RuCo$_{2}$PdNi$_{4}$ in No. 115 | optPBE-vdW (remark: doubtful: it includes the strain energy of another functional's geometry) | formation energy 0.11 eV/atom
C$_{2}$H$_{3}$HgClN in No. 11 | PBEsol+D3 (remark: doubtful: it includes the strain energy of another functional's geometry) | formation energy 0.02 eV/atom
RaNiCl$_{6}$ in No. 166 | HSE06 | formation energy -1.22 eV/atom
FeCo$_{4}$Cu$_{3}$ in No. 47 | PET-OMat-S (machine-learned potential) | formation energy 0.12 eV/atom
Fe2N in Pbcn | SCAN (remark: doubtful: it includes the strain energy of another functional's geometry) | formation energy 0.04 eV/atom; vs experiment: formation enthalpy -34.01 kJ/mol (powder, 298 K, oxide-melt solution calorimetry)
SrCaAuN in Cmcm | optB88-vdW (remark: doubtful: it includes the strain energy of another functional's geometry) | formation energy -0.96 eV/atom
BeZn2SSe2 in Imm2 | PBEsol | formation energy -0.74 eV/atom
Sc$_{8}$ZrN$_{6}$ in No. 148 | PBEsol | formation energy -1.70 eV/atom
Y3MnAl3SiGe in P-6, spins ferromagnetic | LDA (remark: doubtful: it includes the strain energy of another functional's geometry) | formation energy -0.66 eV/atom
Hg$_{7}$S$_{6}$Te in No. 166 | MS-PBEl (remark: doubtful: it includes the strain energy of another functional's geometry) | formation energy 0.11 eV/atom
C$_{4}$H$_{5}$NO$_{4}$S in No. 2 | rVV10 | formation energy -0.53 eV/atom
Cu2SnS2Te in Imm2 | WC (remark: doubtful: it includes the strain energy of another functional's geometry) | formation energy -0.26 eV/atom
Ru$_{3}$Ni in No. 44 | r2SCAN+rVV10 | formation energy 0.13 eV/atom
SrTaCl$_{7}$ in No. 11 | r2SCAN+rVV10 (remark: doubtful: it includes the strain energy of another functional's geometry) | formation energy -1.90 eV/atom
La$_{4}$SbS$_{7}$ in No. 115 | GAM (remark: doubtful: it includes the strain energy of another functional's geometry) | formation energy -1.37 eV/atom
HfIr$_{8}$ in No. 139 | PBEsol | formation energy -0.26 eV/atom
Fe$_{4}$CoPt$_{3}$ in No. 123 | BEEF-vdW (remark: doubtful: it includes the strain energy of another functional's geometry) | formation energy -0.14 eV/atom
CsNa$_{2}$AsSe$_{4}$ in No. 121 | SCAN+rVV10 | formation energy -0.87 eV/atom
GeMoSe3Te in Pm | r2SCAN+rVV10 | formation energy -0.18 eV/atom
MnFe$_{2}$Pb$_{3}$ in No. 65 | LDA | formation energy 0.34 eV/atom
Nb$_{5}$Ge in No. 189 | r2SCAN+rVV10 | formation energy 0.06 eV/atom
SrMgAl$_{4}$ in No. 191 | HSE06 (remark: doubtful: it includes the strain energy of another functional's geometry) | formation energy -0.16 eV/atom
TlRbK$_{2}$Cl$_{4}$ in No. 10 | HSE06 | formation energy -1.81 eV/atom
InAuSn in No. 139 | MACE-MPA-0 (machine-learned potential) | formation energy -0.10 eV/atom
Lu$_{3}$As$_{2}$Se in No. 164 | r2SCAN | formation energy -1.80 eV/atom
Pd$_{5}$Al$_{2}$ in No. 15 | SCAN (remark: doubtful: it includes the strain energy of another functional's geometry) | formation energy -0.76 eV/atom
In$_{4}$AlP$_{3}$SbAs in No. 8, P1 order with 67% unlike pairs | HSE06 | formation energy -0.34 eV/atom
Sn$_{5}$Ge$_{3}$O$_{8}$ in No. 99, P4mm order with 17% unlike pairs | r2SCAN+rVV10 | formation energy -1.33 eV/atom
Cu2ZnHfS4 in Pmn21 | r2SCAN | formation energy -0.96 eV/atom
LaTlInSbSe4 in P2/m | PET-MAD-S 1.6 (machine-learned potential) | formation energy -0.96 eV/atom
BeSnPAs in No. 9 | HSE06 | formation energy -0.28 eV/atom
HfNbO4 in I-4m2 | RPA@r2SCAN | formation energy -3.08 eV/atom